Calculated properties

| crystal | symmetry | case | functional | remark | volume [Å³/atom] | experiment |
|---|---|---|---|---|---|---|
| tetragonal TiBiAl2O6 | #123 | - | MACE-MPA-0 (machine-learned potential) | - | 10.4 | - |
| orthorhombic PbSe | #63 | at 3 GPa | GFN1-xTB (tight binding) | doubtful: it relaxed to a cell whose proportions differ from the given one's by over 8% | 24.7 | PbSe (Fm-3m) at ambient pressure: volume 28.67 Å³/atom (298 K, diffraction) |
| orthorhombic AgGaSSe | #24 | - | DFT (PBE) | - | 24.0 | - |
| CuAu-ordered GaInP2 | P-4m2 | - | PET-OMat-S (machine-learned potential) | - | 23.6 | - |